| Crystal | Space group | Functional | Volume [Å3/atom] | expt. |
|---|---|---|---|---|
| TiK2O3 | Cmc2_1 | DFT (r2SCAN) | 19.0 | - |
| RhTe4 | P2_1/c | r2SCAN+rVV10 | 26.6 | - |
| thortveitite-type Mn2As2O7 | - | r2SCAN+U | 12.7 | volume = 12.57 Å³/atom (295 K, diffraction) |
| Ru2TaTi | Fm-3m | DFT (PBE) | 15.3 | - |
| La3Sb | Pm-3m | DFT (PBE) | 31.4 | - |
| HoO2H | Pmn2_1 | r2SCAN+rVV10 | 10.5 | - |
| BiCuOS | P4/nmm | HSE06+D3 | 15.2 | - |
| Bi4MgLa2 | P-4m2 | DFT (r2SCAN) | 33.2 | - |
| VCrGaF6 | R3 | r2SCAN+U | 14.1 | - |
| AuLu3SiS7 | P6_3 | r2SCANh | 19.9 | - |
| Mn2BaP2 | P-3m1 | DFT (r2SCAN) | 22.9 | Mn2BaP2 (I4/mmm): volume = 21.29 Å³/atom (diffraction) |
| CdBiO2Cl | I4mm | HSE06+D3 | 17.2 | CdBiO2Cl (P21/m): volume = 18.65 Å³/atom (293 K, diffraction) |
| CsMgAs | P213 | r2SCAN+rVV10 | 32.5 | - |
| Bi9Cu2Pr7Ca2 | P-3 | DFT (PBE) | 32.6 | - |
| TaZrS3 | P-31m | DFT (PBE) | 20.4 | - |
| Hg2RbF3 | P4/mmm | hybrid DFT (HSE06) | 22.3 | - |